Simulation summary

compound & symmetry & case & functional & result & lab value \\
\hline
ZrTiAgCu & P4mm & - & DFT (PBEsol) & density of states N(E) averaged over approximately E$_{F}$ ± 0.4 eV 0.610 states/eV per atom; Γ-point frequency of the computational cell's topmost phonon branch 271.5 cm⁻¹; mixing energy relative to Ti$_{2}$AgCu and Zr$_{2}$AgCu in the P4mm structure 14.81 meV atom⁻¹ & - \\
orthorhombic Rh$_4$SrBaGe$_2$As$_2$ & Amm2 & - & HSE06 hybrid DFT & density of states N(E) averaged over approximately E$_{F}$ ± 0.4 eV 0.290 states/eV per atom; polycrystalline shear modulus in the Voigt-Reuss-Hill approximation 44.68 GPa; E$_{Hill}$ 112.0 GPa; Γ-point frequency of the computational cell's topmost phonon branch 267.2 cm⁻¹; Hill-averaged Poisson ratio 0.253; polycrystalline longitudinal sound velocity 4.227 km s⁻¹ & - \\
Nb2VIr & Ama2 & - & DFT (PBEsol) & density of states N(E) averaged over approximately E$_{F}$ ± 0.4 eV 0.844 states/eV per atom; polycrystalline shear modulus in the Voigt-Reuss-Hill approximation 110.2 GPa; E$_{Hill}$ 287.0 GPa; Γ-point frequency of the computational cell's topmost phonon branch 316.3 cm⁻¹; mixing energy relative to Nb$_{3}$Ir and V$_{3}$Ir in the Pm$\bar{3}$n structure 46.25 meV atom⁻¹; Hill-averaged Poisson ratio 0.302 & - \\
rock-salt LaS & Fm-3m & - & HSE06 hybrid DFT & density of states N(E) averaged over approximately E$_{F}$ ± 0.4 eV 0.448 states/eV per atom; Γ-point frequency of the computational cell's topmost phonon branch 264.4 cm⁻¹ & - \\
zirconium vanadium oxide ZrVO$_{4}$ & Pc, #7 & - & PBEsol+SOC & density of states N(E) averaged over approximately E$_{F}$ ± 0.4 eV 0.352 states/eV per atom; largest local spin magnetic moment μ$_{spin}$ 0.975 μB; largest absolute orbital contribution to an atom's magnetic moment 0.034 μB & - \\
strontium copper oxide Sr$_{2}$Cu$_{3}$O$_{5}$ & Cmmm, #65 & - & r2SCAN meta-GGA & density of states N(E) averaged over approximately E$_{F}$ ± 0.4 eV 0.257 states/eV per atom & - \\
Ta-Pd compound TaPd & P4/mmm, #123 & - & r2SCAN+D3(BJ)-ATM+SOC & density of states N(E) averaged over approximately E$_{F}$ ± 0.4 eV 0.670 states/eV per atom & - \\
indium gallium yttrium antimonide InGaY$_{4}$Sb$_{6}$ & Cm, #8 & - & DFT (PBEsol) & density of states N(E) averaged over approximately E$_{F}$ ± 0.4 eV 0.220 states/eV per atom & - \\
Sn$_{5}$GeSi$_{3}$C$_{3}$ & Cm, #8 & - & DFT (PBEsol) & density of states N(E) averaged over approximately E$_{F}$ ± 0.4 eV 0.137 states/eV per atom & - \\
Zr-Sc-In-Al compound Zr$_{3}$ScIn$_{2}$Al$_{2}$ & I4mm, #107 & - & HSE06 hybrid DFT & density of states N(E) averaged over approximately E$_{F}$ ± 0.4 eV 0.541 states/eV per atom; polycrystalline shear modulus in the Voigt-Reuss-Hill approximation 59.41 GPa; E$_{Hill}$ 148.1 GPa; Γ-point frequency of the computational cell's topmost phonon branch 315.8 cm⁻¹; mixing energy relative to Zr$_{2}$InAl and Sc$_{2}$InAl in the P4/mmm structure 11.06 meV atom⁻¹; Hill-averaged Poisson ratio 0.246 & - \\
yttrium aluminum gallium nitride Y$_{6}$AlGaN$_{2}$ & Fm$\bar{3}$m, #225 & - & HSE06 hybrid DFT & density of states N(E) averaged over approximately E$_{F}$ ± 0.4 eV 0.338 states/eV per atom & - \\
aluminum indium arsenide Al$_{5}$InAs$_{6}$ & P$\bar{3}$1m, #162 & - & PBEsol+D3(BJ) & density of states N(E) averaged over approximately E$_{F}$ ± 0.4 eV 0.302 states/eV per atom; mixing energy relative to AlAs and InAs in the P63/mmc structure 31.46 meV atom⁻¹ & - \\
W2Ru3PtNi2 & Fmmm & - & r2SCAN meta-GGA & density of states N(E) averaged over approximately E$_{F}$ ± 0.4 eV 0.743 states/eV per atom; Γ-point frequency of the computational cell's topmost phonon branch 241.4 cm⁻¹; mixing energy relative to WRu$_{2}$Ni and WPt$_{2}$Ni in the P4/mmm structure -22.54 meV atom⁻¹ & - \\
Ta-Pd-Rh-Al compound TaPdRhAl & I4/mmm, #139 & - & HSEsol & density of states N(E) averaged over approximately E$_{F}$ ± 0.4 eV 0.290 states/eV per atom; polycrystalline shear modulus in the Voigt-Reuss-Hill approximation 119.4 GPa; E$_{Hill}$ 306.3 GPa; Γ-point frequency of the computational cell's topmost phonon branch 366.1 cm⁻¹; Hill-averaged Poisson ratio 0.283; polycrystalline longitudinal sound velocity 5.698 km s⁻¹ & - \\
Ta-Pt compound Ta$_{2}$Pt & P4/nmm, #129 & - & r2SCAN meta-GGA & density of states N(E) averaged over approximately E$_{F}$ ± 0.4 eV 0.747 states/eV per atom; Γ-point frequency of the computational cell's topmost phonon branch 186.4 cm⁻¹ & - \\
Mn3AgN & P-4m2 & - & DFT (PBEsol) & density of states N(E) averaged over approximately E$_{F}$ ± 0.4 eV 0.828 states/eV per atom; largest local spin magnetic moment μ$_{spin}$ 2.641 μB & Mn3AgN (Pm-3m): ordered moment = 3.1 μB (powder, for Mn, 4.2 K, neutron diffraction) \\
Rh-Zn-Al compound RhZnAl$_{4}$ & I4$_{1}$/amd, #141 & - & r2SCAN+rVV10 & density of states N(E) averaged over approximately E$_{F}$ ± 0.4 eV 0.357 states/eV per atom & - \\
Ti2GaB3 & Imm2 & - & r2SCAN+D3(BJ) & density of states N(E) averaged over approximately E$_{F}$ ± 0.4 eV 0.173 states/eV per atom & - \\
HfVZnGa & F222 & - & WC & density of states N(E) averaged over approximately E$_{F}$ ± 0.4 eV 0.722 states/eV per atom & - \\
calcium lanthanum magnesium arsenide CaLaMg$_{4}$As$_{4}$ & C2/m, #12 & - & DFT (PBEsol) & density of states N(E) averaged over approximately E$_{F}$ ± 0.4 eV 0.266 states/eV per atom; mixing energy relative to CaMg$_{2}$As$_{2}$ and LaMg$_{2}$As$_{2}$ in the P$\bar{3}$m1 structure 13.76 meV atom⁻¹ & - \\
Zr-Ti-Ta-Mo compound ZrTiTa$_{4}$Mo$_{6}$ & C2/m, #12 & pressurized to 7.5 GPa & rMS-RPBEl & density of states N(E) averaged over approximately E$_{F}$ ± 0.4 eV 0.954 states/eV per atom & - \\
Ta-Ni-Al compound Ta$_{2}$NiAl$_{3}$ & P6$_{3}$/mmc, #194 & - & mBEEF & density of states N(E) averaged over approximately E$_{F}$ ± 0.4 eV 0.408 states/eV per atom & - \\
CaZn5Te6 & P-31m & - & r2SCAN+SOC & density of states N(E) averaged over approximately E$_{F}$ ± 0.4 eV 0.280 states/eV per atom & - \\
Ni4Mg3In5 & P-43m & - & SOGGA & density of states N(E) averaged over approximately E$_{F}$ ± 0.4 eV 0.521 states/eV per atom & - \\
V5Ag & P2/m & - & r2SCAN meta-GGA & density of states N(E) averaged over approximately E$_{F}$ ± 0.4 eV 0.970 states/eV per atom & - \\
nickel sulfide NiS & Fm$\bar{3}$m, #225 & - & HISS & density of states N(E) averaged over approximately E$_{F}$ ± 0.4 eV 0.466 states/eV per atom; Γ-point frequency of the computational cell's topmost phonon branch 311.5 cm⁻¹ & - \\
V-Cu-Pd compound VCuPd$_{2}$ & F222, #22 & - & optB86b-vdW & density of states N(E) averaged over approximately E$_{F}$ ± 0.4 eV 0.899 states/eV per atom; degree of spin polarisation around E$_{F}$ 49.46 %; largest local spin magnetic moment μ$_{spin}$ 1.087 μB & - \\
Ba2SrMgO & P4/mmm & - & DFT-LDA & density of states N(E) averaged over approximately E$_{F}$ ± 0.4 eV 0.809 states/eV per atom; Γ-point frequency of the computational cell's topmost phonon branch 230.4 cm⁻¹ & - \\
Ta-Co-Al compound TaCo$_{2}$Al$_{2}$ & Fmmm, #69 & - & DFT (PBEsol) & density of states N(E) averaged over approximately E$_{F}$ ± 0.4 eV 0.785 states/eV per atom; degree of spin polarisation around E$_{F}$ -42.42 %; Γ-point frequency of the computational cell's topmost phonon branch 357.0 cm⁻¹; largest local spin magnetic moment μ$_{spin}$ 1.381 μB & - \\
La-Ru-Co compound LaRuCo$_{2}$ & C2/m, #12 & - & AM05 & density of states N(E) averaged over approximately E$_{F}$ ± 0.4 eV 1.151 states/eV per atom; degree of spin polarisation around E$_{F}$ -30.95 %; largest local spin magnetic moment μ$_{spin}$ 1.088 μB & - \\
ruthenium nickel platinum oxide Ru$_{2}$NiPtO$_{8}$ & Immm, #71 & - & r2SCAN meta-GGA & density of states N(E) averaged over approximately E$_{F}$ ± 0.4 eV 0.450 states/eV per atom; degree of spin polarisation around E$_{F}$ 13.53 %; largest local spin magnetic moment μ$_{spin}$ 1.513 μB & - \\
Ta$_{3}$TeS & Cmcm, #63 & - & r2SCAN meta-GGA & density of states N(E) averaged over approximately E$_{F}$ ± 0.4 eV 0.554 states/eV per atom & - \\